DFT results

ordered SnS1.75Se0.25 (R3m, #160) (external pressure of 4.5 GPa) was studied in DFT-r2SCAN, where its a-axis lattice constant equals 7.236 Å, its c-axis lattice parameter equals 17.58 Å, its ρ equals 4.864 g/cc, its ⟨d_NN⟩ equals 2.555 Å, its shortest Se nearest-neighbour distance equals 2.653 Å and its maximum distance from Se to its first-shell neighbors equals 2.653 Å.
Within DFT-HSE06, ordered YAl0.5In0.5O3 (Cm, #8) is found to have an a-axis lattice constant of 6.083 Å, a lattice constant b of 10.55 Å, a c-axis lattice parameter of 11.88 Å, a ρ of 5.431 g/cc, a ⟨d_NN⟩ of 1.999 Å and a conventional-cell β of 90.93 °.
AlTa3C2 MAX phase (uniaxial [0001] strain of +1.5%) was studied in DFT-r2SCAN, where its a-axis lattice constant equals 3.077 Å, its c-axis lattice parameter equals 19.49 Å, its ρ equals 12.34 g/cc, its ⟨d_NN⟩ equals 2.310 Å, its shortest Ta nearest-neighbour distance equals 2.190 Å and its maximum distance from Ta to its first-shell neighbors equals 2.214 Å. In experiments on unstrained AlTa3C2 (MAX phase, P63/mmc), a = 3.09, c = 19.15 Å. In experiments on unstrained AlTa3C2 (P63/mmc), the density is 12.2 g/cm³ (theoretical density from lattice parameters).
SnAu2Cu3 (C2/m, #12) ((010) plane strained biaxially by -3%) was studied in DFT-r2SCAN, where its a-axis lattice constant equals 8.636 Å, its lattice constant b equals 3.669 Å, its c-axis lattice parameter equals 6.236 Å, its ρ equals 12.55 g/cc, its ⟨d_NN⟩ equals 2.632 Å and its shortest Au nearest-neighbour distance equals 2.627 Å.
tetragonal perovskite TiPbO3 was studied in DFT-r2SCAN, where its a-axis lattice constant equals 3.842 Å, its ρ equals 7.599 g/cc, its ⟨d_NN⟩ equals 1.982 Å, its shortest Pb nearest-neighbour distance equals 2.477 Å and its maximum distance from Pb to its first-shell neighbors equals 2.810 Å. Experimentally, it has a = 3.9, c = 4.151 Å (diffraction) and a density of 7.82 g/cm³ (macedonite, tetragonal perovskite).
Within DFT-r2SCAN, HfRh3B (Pm-3m) is found to have an a-axis lattice constant of 4.096 Å, a ρ of 12.03 g/cc and a ⟨d_NN⟩ of 2.218 Å.
Zr4CN3 (R-3m) (at 3 GPa) was studied in DFT-r2SCAN, where its a-axis lattice constant equals 3.255 Å, its c-axis lattice parameter equals 31.87 Å, its ρ equals 7.139 g/cc, its ⟨d_NN⟩ equals 2.290 Å, its shortest C nearest-neighbour distance equals 2.296 Å and its maximum distance from C to its first-shell neighbors equals 2.296 Å.
Within DFT-HSE06, ordered Ca2NCl0.5I0.5 (R-3m, #166) ((11-20) plane strained biaxially by +1.2%) is found to have an a-axis lattice constant of 3.757 Å, a c-axis lattice parameter of 42.17 Å, a ρ of 3.419 g/cc, a ⟨d_NN⟩ of 2.637 Å, a shortest Cl nearest-neighbour distance of 3.005 Å and a maximum distance from Cl to its first-shell neighbors of 3.021 Å.
Sn2GeSi9 (P3m1, #156) (uniaxial [0001] strain of -1.2%) was studied in DFT-r2SCAN, where its a-axis lattice constant equals 3.974 Å, its c-axis lattice parameter equals 19.57 Å, its ρ equals 3.490 g/cc, its ⟨d_NN⟩ equals 2.395 Å, its shortest Sn nearest-neighbour distance equals 2.506 Å and its maximum distance from Sn to its first-shell neighbors equals 2.580 Å.
Within r2SCAN+D3(BJ), BiSbAlS4Br (Cm, #8) ((001) plane strained biaxially by -0.8%) is found to have an a-axis lattice constant of 11.96 Å, a lattice constant b of 3.697 Å, a c-axis lattice parameter of 9.466 Å, a ρ of 5.045 g/cc, a ⟨d_NN⟩ of 2.541 Å and a shortest Al nearest-neighbour distance of 2.381 Å.
Within DFT-r2SCAN, SrBa2O3 (Cmcm, #63) (external pressure of 1.5 GPa) is found to have an a-axis lattice constant of 11.14 Å, a lattice constant b of 6.353 Å, a c-axis lattice parameter of 6.430 Å, a ρ of 5.987 g/cc, a ⟨d_NN⟩ of 2.614 Å and a shortest O nearest-neighbour distance of 2.566 Å.
Within r2SCAN+rVV10, NiMnTe4 (P2/m, #10) is found to have an a-axis lattice constant of 5.580 Å, a lattice constant b of 3.888 Å, a c-axis lattice parameter of 6.768 Å, a ρ of 7.058 g/cc, a ⟨d_NN⟩ of 2.617 Å and a mean nearest-neighbour (NN) distance of manganese for a coordination number of 6 of 2.705 Å.
Within HSE06+D3, TiHf2S6 (P-3m1, #164) ((0001) plane strained biaxially by +1%) is found to have an a-axis lattice constant of 3.584 Å, a c-axis lattice parameter of 17.82 Å, a ρ of 5.002 g/cc, a ⟨d_NN⟩ of 2.502 Å, a shortest Ti nearest-neighbour distance of 2.455 Å and a maximum distance from Ti to its first-shell neighbors of 2.455 Å.
Within DFT-r2SCAN, ordered Cd0.5Zn0.5GeAs2 (I-4, #82) is found to have an a-axis lattice constant of 5.819 Å, a c-axis lattice parameter of 11.29 Å, a ρ of 5.412 g/cc and a ⟨d_NN⟩ of 2.468 Å.
ScTaN2 (R3m) was studied in DFT-PBEsol, where its a-axis lattice constant equals 3.032 Å, its c-axis lattice parameter equals 16.16 Å, its ρ equals 9.835 g/cc and its ⟨d_NN⟩ equals 2.176 Å.
CuAsTe (Pnma, #62) was studied in DFT-r2SCAN, where its a-axis lattice constant equals 12.34 Å, its lattice constant b equals 4.187 Å, its c-axis lattice parameter equals 5.740 Å, its ρ equals 5.957 g/cc and its ⟨d_NN⟩ equals 2.411 Å.
chalcopyrite CdSiP2 was studied in DFT-r2SCAN, where its a-axis lattice constant equals 5.694 Å, its c-axis lattice parameter equals 10.48 Å, its ρ equals 3.956 g/cc, its ⟨d_NN⟩ equals 2.334 Å, its shortest Cd nearest-neighbour distance equals 2.567 Å and its maximum distance from Cd to its first-shell neighbors equals 2.567 Å. In experiments on it, a = 5.678 Å and the density is 3.97 g/cm³ (298 K, pycnometry).
Within DFT-PBEsol, InSb2Te (P-1, #2) ((010) plane strained biaxially by -0.5%) is found to have an a-axis lattice constant of 4.268 Å, a lattice constant b of 6.894 Å, a c-axis lattice parameter of 8.960 Å, a ρ of 6.914 g/cc, a ⟨d_NN⟩ of 2.929 Å and a shortest Sb nearest-neighbour distance of 2.911 Å.
Mg3N2 (P63/mmc) was studied in DFT-r2SCAN, where its a-axis lattice constant equals 3.454 Å, its c-axis lattice parameter equals 12.06 Å, its ρ equals 2.689 g/cc, its ⟨d_NN⟩ equals 2.064 Å, its shortest N nearest-neighbour distance equals 1.994 Å and its maximum distance from N to its first-shell neighbors equals 2.212 Å. Experiment gives Mg3N2 (cubic, Ia-3) a density of 2.71 g/cm³ (298 K).
Co2N (Pnnm) was studied in DFT-r2SCAN, where its a-axis lattice constant equals 4.202 Å, its lattice constant b equals 4.553 Å, its c-axis lattice parameter equals 2.788 Å, its ρ equals 8.209 g/cc, its ⟨d_NN⟩ equals 1.861 Å and its shortest N nearest-neighbour distance equals 1.861 Å. In experiments on it, a = 4.344, b = 4.606, c = 2.853 Å (diffraction, on the paper's own axes) and the density is 7.66 g/cm³ (X-ray density).
Within DFT-r2SCAN, Zn3CaSeTe3 (R3m, #160) ((0001) plane strained biaxially by +1.6%) is found to have an a-axis lattice constant of 4.453 Å, a c-axis lattice parameter of 43.23 Å, a ρ of 4.684 g/cc, a ⟨d_NN⟩ of 2.628 Å, a shortest Zn nearest-neighbour distance of 2.467 Å and a maximum distance from Zn to its first-shell neighbors of 2.708 Å.
Ni2As (Immm, #71) was studied in DFT-PBEsol, where its a-axis lattice constant equals 3.088 Å, its lattice constant b equals 3.849 Å, its c-axis lattice parameter equals 6.375 Å, its ρ equals 8.429 g/cc and its ⟨d_NN⟩ equals 2.352 Å.
Within DFT-r2SCAN, MgHg4S4Se (R3m) (-1.6% biaxial strain in the (0001) plane) is found to have an a-axis lattice constant of 4.136 Å, a c-axis lattice parameter of 51.86 Å, a ρ of 6.703 g/cc, a ⟨d_NN⟩ of 2.527 Å, a shortest Mg nearest-neighbour distance of 2.442 Å and a maximum distance from Mg to its first-shell neighbors of 2.541 Å.
ordered Hg0.5Zn0.5Te (Cm, #8) was studied in DFT-HSE06, where its a-axis lattice constant equals 14.88 Å, its lattice constant b equals 4.484 Å, its c-axis lattice parameter equals 7.789 Å, its ρ equals 6.761 g/cc, its ⟨d_NN⟩ equals 2.707 Å and its conventional-cell β equals 99.79 °.